Calculated properties

Compound & Symmetry & Case & Theory & Remark & Highest phonon wavenumber at q = 0 (without LO–TO splitting) [cm^-1] & measured \\
\hline
GeBi₂Te₄ & R3̄m, rhombohedral & +0.75% uniaxial strain along [1-100] & r²SCAN+rVV10 & without LO-TO splitting & 152 & unstrained GeBi2Te4 (R-3m): highest zone-centre phonon 152 cm⁻¹ (single crystal, 300 K, Raman scattering) \\
TaHf₃C₄ & Cmmm, orthorhombic & - & MACE-MPA-0 (machine-learned potential) & without LO-TO splitting & 723 & - \\
BiSbS₃ & Pmn2₁, orthorhombic & - & r²SCAN+D3(BJ) & without LO-TO splitting & 326 & - \\
AlIr2Sn2 & P-3m1 & - & MACE-MPA-0 (machine-learned potential) & without LO-TO splitting & 265 & - \\
Ba2OsBiO6 & R-3 & at 3 GPa & PBEsol & not the ground state; without LO-TO splitting & 735 & - \\
ZnTi₂N MAX phase & - & - & AM05 & without LO-TO splitting & 636 & - \\
PtLi₂H₆ & Fm3̄m, cubic & +2.4% biaxial strain in the (001) plane & r2SCAN & without LO-TO splitting & 2204 & - \\
SnLi₂K₂Te₄ & Fmm2, orthorhombic & - & PBEsol & without LO-TO splitting & 373 & - \\
Ca₃SeC₃ & P6̄m2, hexagonal & -1.5% uniaxial strain along [0001] & SG4 & without LO-TO splitting & 1732 & - \\
Li2Mg2TlGaO6 & C2 & +0.75% biaxial strain in the (001) plane & PBEsol & without LO-TO splitting & 566 & - \\
Sc₄PAsBi₂ & P2/m, monoclinic & at 1 GPa & PBEsol & without LO-TO splitting & 306 & - \\
L12 Ni₃Si & - & +4.5% shear strain between [110] and [001] & r2SCAN & without LO-TO splitting & 350 & - \\
MnCuGdGe₂ & I4̄m2, tetragonal & -2.4% biaxial strain in the (100) plane & PBEsol & without LO-TO splitting & 285 & - \\
Mg2C3 & Pnnm & +6.75% shear strain between [001] and [010] & r2SCAN & without LO-TO splitting & 1753 & - \\
Zn₂HgSeTe₂ & P3m1, trigonal & - & r2SCAN & without LO-TO splitting & 212 & - \\
Sn₃AsO₄F₃ & R3, rhombohedral & - & r2SCAN & without LO-TO splitting & 847 & - \\